First-principles data

We ran PET-OMat-S+D3(BJ) (machine-learned potential) on rhombohedral Ga4InP4As (#160) and found that its volume per atom is 21.8 Å3/atom.

When FeCo4Ni7 (P-1) is calculated with MEAM (force field), the volume per atom is 11.1 Å3/atom.

We ran r2SCAN on In5GaAl2N2P6 (Cm) and found that its volume per atom is 21.0 Å3/atom.

When VWGeSi3 (P4mm) is calculated with r2SCAN, the volume per atom is 13.4 Å3/atom.

We ran r2SCAN+D3(BJ)-ATM on tetragonal Zn2CdMg2S5 (#119) and found that its volume per atom is 21.6 Å3/atom.

When monoclinic ZrHf3C2N2 (#12) is calculated with PBEsol, the volume per atom is 12.0 Å3/atom.

We ran r2SCAN on tetragonal PtRh3 (#139) and found that its volume per atom is 14.1 Å3/atom.

We ran PBEsol on rhombohedral BiLaCa2O6 (#148) and found that its volume per atom is 15.2 Å3/atom.

When rhombohedral ZrHf3S8 (#166) is calculated with PET-OMAD-S+D3(BJ) (machine-learned potential), the volume per atom is 20.8 Å3/atom.

We ran AM05 on Ca3SiO (Imma) and found that its volume per atom is 20.4 Å3/atom. In the lab, Ca3SiO (Pnma) shows a volume of 20.98 Å³/atom (diffraction).

We ran PET-OMat-S (machine-learned potential) on monoclinic NiK3CsO4 (#8) and found that its volume per atom is 20.8 Å3/atom.

We ran PBEsol on rhombohedral Sn4AuCo (#166) and found that its volume per atom is 21.8 Å3/atom.

When cubic Ga2Ti3N (#213) is calculated with PET-MAD-S 1.6 (machine-learned potential), the volume per atom is 13.3 Å3/atom.

When orthorhombic IrWHf2O8 (#35) is calculated with r2SCAN, the volume per atom is 11.8 Å3/atom.

When trigonal AsSeCl (#156) is calculated with MACE-MPA-0+D3(BJ) (machine-learned potential), the volume per atom is 26.0 Å3/atom.

When monoclinic GaCdAgTeSe2 (#9) is calculated with HSE06, the volume per atom is 28.2 Å3/atom.

When tetragonal Ag3CuPt6W2 (#107) is calculated with EAM (force field), the volume per atom is 15.4 Å3/atom.

When AgAsO3 (R-3) is calculated with MACE-MPA-0+D3(BJ) (machine-learned potential), the volume per atom is 12.3 Å3/atom. In experiments on AgAsO3 (Pca21), the volume is 13.57 Å³/atom (diffraction).

When monoclinic PtSr2I (#11) is calculated with PBEsol, the volume per atom is 31.5 Å3/atom.

We ran rev-vdW-DF2 on monoclinic AgSO3 (silver dithionate) (#12) and found that its volume per atom is 15.8 Å3/atom.

When trigonal AlIn5As6 (#157) is calculated with PET-OMat-S (machine-learned potential), the volume per atom is 28.5 Å3/atom.

When tetragonal Au2AsPO8 (#81) is calculated with vdW-DF3-opt2, the volume per atom is 13.2 Å3/atom.

We ran PET-OMAD-S (machine-learned potential) on tetragonal NbTi8 (#139) (remark: doubtful: it relaxed to a cell whose proportions differ from the given one's by over 8%) and found that its volume per atom is 16.7 Å3/atom.

When rhombohedral Cd5Se3Te2 (#160) is calculated with r2SCAN, the volume per atom is 31.3 Å3/atom.

We ran r2SCAN on orthorhombic Hg2CdSeTe2 (#36) and found that its volume per atom is 33.3 Å3/atom.

When theta-tantalum nitride (#187) is calculated with PET-MAD-S 1.6 (machine-learned potential), the volume per atom is 10.7 Å3/atom. Measurements on it find a volume of 10.78 Å³/atom (diffraction).

We ran HSE06 on cubic Ga2Ti6Se (#225) and found that its volume per atom is 17.6 Å3/atom.

When cubic Cu16Au3AgHf4 (#215) is calculated with MACE-MPA-0 (machine-learned potential), the volume per atom is 14.0 Å3/atom.

When tetragonal BiGaPt2Zr2 (#122) is calculated with r2SCAN, the volume per atom is 21.4 Å3/atom.

We ran PBEsol on orthorhombic Au8Sc5Hf (#65) and found that its volume per atom is 18.8 Å3/atom.

We ran r2SCAN+D3(BJ) on triclinic SnAl2I2Br4 (#1) and found that its volume per atom is 35.7 Å3/atom.

We ran MACE-MPA-0 (machine-learned potential) on triclinic Pb6Mg2Te5SSe2 (#1) and found that its volume per atom is 31.7 Å3/atom.